Calculated properties

formula; symmetry; case; theory; remark; result; measured
ferroelectric lithium tantalate; R3c, No. 161; Nb atom occupying a Ta lattice site, 1 out of 8; DFT (PBE); -; "calculated largest Eg near the Fermi energy 3.615 eV; calculated HOMO-LUMO energy gap ΔEHL 3.615 eV"; undoped LiTaO3 (R3c): band gap 4.5 eV (UV absorption edge)
tetragonal boron thiophosphate (BPS4); I-4, No. 82; Ge atom occupying a B lattice site, 1 out of 5; DFT (PBE); -; "calculated largest Eg near the Fermi energy 1.410 eV; calculated HOMO-LUMO energy gap ΔEHL 0.168 eV"; undoped BPS4 (alloy, Ibam): band gap 3.3 eV (UV-vis-NIR spectroscopy)
triclinic Al2InYSc2N6; P1, No. 1; C atom occupying a N lattice site (site 2 of 6), C doping level: 5.56%; HSE03; -; "calculated largest Eg near the Fermi energy 1.705 eV; calculated HOMO-LUMO energy gap ΔEHL 1.335 eV; cell spin magnetic moment 1 Bohr magnetons; highest spin magnetic moment among all atomic sites 0.411 Bohr magnetons"; -
tetragonal ordered Ge0.5Si2.5N4; I-4, No. 82; O atom occupying a N lattice site (next to 1 Ge and 2 Si), 1 out of 16; GFN1-xTB (tight binding); doubtful; calculated largest Eg near the Fermi energy 3.334 eV; -
Sb4SSe2Te3; -; neutral Se vacancy (3-fold site) in a sheet, periodic cell with 20 atoms; HSE06@PBE; -; "calculated largest Eg near the Fermi energy 0.385 eV; calculated HOMO-LUMO energy gap ΔEHL 0.293 eV"; -
orthorhombic ordered Si0.5Ge0.5; Imm2, No. 44; S atom occupying a Ge lattice site (site 1 of 5), S doping level: 10%; r2SCAN meta-GGA; -; "calculated largest Eg near the Fermi energy 0.696 eV; calculated HOMO-LUMO energy gap ΔEHL 0.696 eV"; Si0.5Ge0.5 (alloy, amorphous): optical gap 1.45 eV (film, hydrogenated a-Si,Ge:H, about 50 at.% Ge, glow discharge, Tauc plot)
orthorhombic diphosphorus pentoxide (P2O5); Fdd2, No. 43; neutral O vacancy (site 3 of 3), periodic cell with 42 atoms; RPBE; -; "calculated largest Eg near the Fermi energy 4.209 eV; calculated HOMO-LUMO energy gap ΔEHL 4.209 eV"; undoped P2O5 (amorphous): optical gap 8.6 eV (UV absorption edge)
orthorhombic SnHf3O8; Immm, No. 71; Al atom occupying a Hf lattice site (site 1 of 2), 1 out of 6; DFT (PBEsol); doubtful: the moment doesn't fit the electron count, so bands are partly filled on this k-mesh; "calculated largest Eg near the Fermi energy 2.646 eV; calculated HOMO-LUMO energy gap ΔEHL 0.000 eV"; -
SiGe5N8; Pm; -; DFT-LDA; -; "calculated largest Eg near the Fermi energy 2.562 eV; calculated HOMO-LUMO energy gap ΔEHL 2.562 eV"; -
cubic ordered Mg0.75Zn0.25O; Pm-3m, No. 221; N atom occupying an O lattice site (next to 4 Mg and 2 Zn), N doping level: 12.5%; DFT (PBE); doubtful: the moment doesn't fit the electron count, so bands are partly filled on this k-mesh; "calculated largest Eg near the Fermi energy 1.532 eV; calculated HOMO-LUMO energy gap ΔEHL 0.000 eV"; -
trigonal Na3Cl2I; P-3m1, No. 164; -; PBEsol0; -; "calculated largest Eg near the Fermi energy 4.617 eV; calculated HOMO-LUMO energy gap ΔEHL 4.617 eV"; -
gallium(II) selenide (GaSe); -; As atom occupying a Se lattice site in a sheet, 1 out of 18; r2SCAN meta-GGA; -; "calculated largest Eg near the Fermi energy 1.619 eV; calculated HOMO-LUMO energy gap ΔEHL 0.366 eV"; -
orthorhombic ordered AlP0.5As0.5; Pmn2_1, No. 31; -; PBEsol+D3(BJ); -; "calculated largest Eg near the Fermi energy 1.250 eV; calculated HOMO-LUMO energy gap ΔEHL 1.250 eV"; -
ZrC; P63mc; Al substituting for Zr (site 1 of 3), 1 in 18; LAK; -; "calculated largest Eg near the Fermi energy 1.126 eV; calculated HOMO-LUMO energy gap ΔEHL 0.000 eV"; -
monoclinic GeC3O8; C2, No. 5; N atom occupying an O lattice site (site 4 of 4), N doping level: 6.25%; HSE06@PBE; -; "calculated largest Eg near the Fermi energy 3.636 eV; calculated HOMO-LUMO energy gap ΔEHL 2.321 eV; cell spin magnetic moment 1 Bohr magnetons; highest spin magnetic moment among all atomic sites 0.278 Bohr magnetons"; -
rhombohedral SnMg2SiO6; R3, No. 146; -; rSCAN; -; "calculated largest Eg near the Fermi energy 4.217 eV; calculated HOMO-LUMO energy gap ΔEHL 4.217 eV"; -
orthorhombic TaPb2AlO6; Pmm2, No. 25; -; DFT (PBE); -; "calculated largest Eg near the Fermi energy 1.570 eV; calculated HOMO-LUMO energy gap ΔEHL 1.570 eV"; -
trigonal Zn4Mg8O11Cl; P3m1, No. 156; -; r2SCAN0; -; "calculated largest Eg near the Fermi energy 3.701 eV; calculated HOMO-LUMO energy gap ΔEHL 0.000 eV"; -
tetragonal barium tungstate; -; -; PBE0@PBE; -; "calculated largest Eg near the Fermi energy 7.124 eV; calculated HOMO-LUMO energy gap ΔEHL 7.124 eV"; -
4H-ZnS; P63mc; -; DFT (PBE); -; "calculated largest Eg near the Fermi energy 2.181 eV; calculated HOMO-LUMO energy gap ΔEHL 2.181 eV"; band gap 3.85 eV (4H)
monoclinic SnZn2SiO6; P2_1/c, No. 14; -; PBE0@PBE; -; "calculated largest Eg near the Fermi energy 4.759 eV; calculated HOMO-LUMO energy gap ΔEHL 4.759 eV"; -
orthorhombic ordered W0.25Mo0.75S2; Pmm2, No. 25; -; HSE06 hybrid DFT; -; "calculated largest Eg near the Fermi energy 1.347 eV; calculated HOMO-LUMO energy gap ΔEHL 1.347 eV"; -
tetragonal silicon dioxide (SiO2); I4/mcm, No. 140; Ge atom occupying a Si lattice site, 1 out of 8; HSE06@PBE; -; "calculated largest Eg near the Fermi energy 6.246 eV; calculated HOMO-LUMO energy gap ΔEHL 6.246 eV"; undoped SiO2 (amorphous): band gap 8.9 eV (approximate)
In5AlSb6; Pmm2; neutral In vacancy (site 2 of 3), 24-atom cell; r2SCAN+rVV10; -; "calculated largest Eg near the Fermi energy 0.227 eV; calculated HOMO-LUMO energy gap ΔEHL 0.000 eV"; -